- Cu2Ni2MnGd (Imm2): phonons alone in PBEsol, with the spins held in order, at 300 K phonon contribution to the electrical resistivity at 300 K 20.70 uOhm cm, phonon-limited electron MFP at 300 K 10.5 nm
- BiInS2 (R-3m): optB86b-vdW net magnetic moment μ 0.0 μB per atom
- Co2BeO4 (Fd-3m): r2SCAN+U+rVV10 modulus of rigidity 149 GPa, elastic modulus 373 GPa
- BeAl2Se4 (I-4): hybrid DFT (HSE06) calculated smallest direct gap 3.28 eV, calculated Eg^SOC 3.15 eV
- Ga4LaTlI8 (I-4): r2SCAN+rVV10 calculated smallest direct gap 2.37 eV
- (210)-oriented GaMg3N surface (Pm-3m): DFT (PBEsol) surface energy γ 1.2 J/m2
- Cs2RbBa2W2O12As (P-1): r2SCAN0 calculated smallest direct gap 6.37 eV, ρ 4.88 g/cc, energy above the convex hull of competing phases 31 meV per atom
- (201)-oriented Zr3ScN3 surface (Cm): DFT (PBEsol) surface energy γ 2.2 J/m2
- BiYCs3Sb (Pbcm): DFT (r2SCAN) modulus of rigidity 6 GPa, elastic modulus 14 GPa
- SnGe3Te4 (R3m): r2SCAN+rVV10 atomic volume 29 Å3/atom
- AlPtDy (Pnma): DFT (r2SCAN) (remark: 4f moments left out) net magnetic moment μ 0.0 μB per atom
- Cs2CdSe2O6 (R-3m): hybrid DFT (HSE06) atomic volume 19 Å3/atom; vs measured: volume = 18.52 Å³/atom (298 K, diffraction)
- Ga3GeSbAs2 (Imm2): r2SCAN+rVV10 bulk modulus K 68 GPa
- Mo2NbHg2KTe3Se3 (P31m): hybrid DFT (HSE06) calculated VBM–CBM gap 1.0 eV
- lead titanate (R3m): DFT (r2SCAN) clamped-ion permittivity ε∞ computed with the r2SCAN functional 6.60; vs measured: PbTiO3 (P4mm): electronic permittivity = 6.25
- GaAg3Cs2Te4 (Ibam): r2SCAN+rVV10 ΔHf -0.6 eV atom⁻¹
- Zn2SbI (I-42d), temperature: 300: Boltzmann equation in r2SCAN+rVV10 mean phonon thermal conductivity κph at 300 K calculated using r2SCAN with van der Waals corrections 0.84 W/(m K), worst-direction phonon thermal conductivity kph at 300 K (Boltzmann transport, r2SCAN) 0.84 W/(m K), max/min LTC anisotropy at 300 K (DFT-r2SCAN + BTE) 1.00, mean ratio of phonon line width to phonon frequency at 300 K (DFT-BTE, r2SCAN) 6.80 %, r2SCAN BTE coherent share of κ_lat at 300 K 17.07 %
- TaHfCN (R3m): DFT (r2SCAN) ΔHf -1.2 eV atom⁻¹
- ThRhPd2 (P4/mmm), spin-orbit: if heavy: the bands' velocities (r2SCAN, with PBEsol's spin-orbit correction) ħω_p (r²SCAN) 4.63 eV
- MgPt3O6 (Cmmm): DFT (r2SCAN) ρ 10.46 g/cc, energy above the convex hull of competing phases -42 meV per atom, cohesive energy of the solid 4.71 eV atom⁻¹
- TiCaCl6 (P321): r2SCAN+U+rVV10 bulk modulus K 24 GPa
- zinc tin phosphide (Pna2_1), temperature: 300: Boltzmann equation in PET-MAD, on a structure that the potential relaxed and DFT didn't off-diagonal share of the lattice thermal conductivity at 300 K in an MLIP-based BTE calculation 0.36 %, relative contribution of four-phonon processes to the scattering of heat-carrying modes at 300 K, from the Boltzmann transport equation with a machine-learned potential 14.3 %, Λ at κ_cum/κL = 0.5 (MLP-based phonon BTE, 300 K) 473.4 nm, phonon thermal conductivity along a at 300 K from the BTE with MLIP force constants 34.93 W/(m K), phononic thermal conductivity κph parallel to the crystallographic b axis at 300 K from the BTE with a machine learning potential (MLP) 35.97 W/(m K), lattice contribution to the c-axis thermal conductivity at 300 K from Boltzmann transport theory with a machine learning potential (MLP) 36.70 W/(m K); vs measured: ZnSnP2 (I-42d): thermal conductivity = 4.2 W/(m K) (polycrystal, 300 K, flash thermal diffusivity)
- Co2Tb2GeC (Immm): DFT (r2SCAN) ρ 8.58 g/cc, energy above the convex hull of competing phases 61 meV per atom, density of states at the Fermi level 0.63 per eV per atom
- NbBeTe (Cmcm): phonons alone in r2SCAN, at 300 K mean free path of conduction electrons at 300 K with the r2SCAN meta-GGA 3.6 nm